{"formula": "C14H10BrNO2", "sg": "P-1", "xc": "r2SCAN+rVV10", "me* at 4° from the (100) plane normal [m₀]": 1.8, "me* at 16° from [01−1] [m₀]": 2.9, "me* at 8° from [011] [m₀]": 3.9}
{"formula": "AuAlSe2", "sg": "P4_2/m", "xc": "r2SCAN+rVV10", "ab-plane effective electron mass [m₀]": 0.56, "conduction-band effective mass along c [m₀]": 0.91}
{"formula": "NaAsF4", "sg": "P2_1/c", "xc": "r2SCAN+rVV10", "conduction-band effective mass along c [m₀]": 1.7, "effective mass of electrons along the crystallographic b axis [m₀]": 3.8, "effective mass of electrons normal to the (100) plane [m₀]": 18}
{"formula": "C13H6CrO5", "sg": "P-1", "xc": "r2SCAN+rVV10", "electron effective mass in a direction tilted 10 degrees from the perpendicular to the ab plane [m₀]": 2.5, "electron effective mass in a direction tilted 15 degrees from the a axis [m₀]": 9.5, "me* at 8° from b [m₀]": 32}
{"formula": "PbLu2F8", "sg": "C2/m", "xc": "DFT-r2SCAN", "me* at 25° from [10−1] [m₀]": 0.58, "effective mass of electrons along the crystallographic b axis [m₀]": 1.8, "me* at 3° from [101] [m₀]": 1.9}
{"formula": "elemental phosphorus", "sg": "P-3m1", "xc": "r2SCAN+rVV10", "ab-plane effective electron mass [m₀]": 0.22, "conduction-band effective mass along c [m₀]": 0.68, "experiment": "P (black phosphorus, Cmce): electron mass 0.362 m_e (single crystal, cyclotron mass, field perpendicular to ab plane, 1.3-3.2 meV, cyclotron resonance); P (orthorhombic black phosphorus, Cmce): electron mass 0.047 m_e (single crystal, along c, time-resolved ARPES)"}
{"formula": "C15H14N2O2S", "sg": "P-1", "xc": "r2SCAN+rVV10", "electron m* (∥ a) [m₀]": 4.4, "effective mass of electrons along the crystallographic b axis [m₀]": 30}
{"formula": "Sr3Sc2O6", "sg": "I4/mmm", "xc": "DFT-r2SCAN", "ab-plane effective electron mass [m₀]": 0.89}
{"formula": "CsNa2Be6(BO3)5", "sg": "C2", "xc": "DFT-r2SCAN", "effective mass of electrons along the crystallographic b axis [m₀]": 0.51, "electron m* at 20° relative to the c axis [m₀]": 0.62, "me* at 9° from [101] [m₀]": 0.63}
{"formula": "Sr3Al2NpO9", "sg": "P-3m1", "xc": "DFT-r2SCAN", "ab-plane effective electron mass [m₀]": 20, "conduction-band effective mass along c [m₀]": 50}
{"formula": "CaMg14FeO16", "sg": "Pmmm", "xc": "r2SCAN+U", "conduction-band effective mass along c [m₀]": 0.37, "electron m* (∥ a) [m₀]": 0.37, "effective mass of electrons along the crystallographic b axis [m₀]": 0.39}
{"formula": "Na4VO4(OH)", "sg": "Pnma", "xc": "DFT-r2SCAN", "electron m* (∥ a) [m₀]": 7.6, "effective mass of electrons along the crystallographic b axis [m₀]": 8.0, "conduction-band effective mass along c [m₀]": 8.5}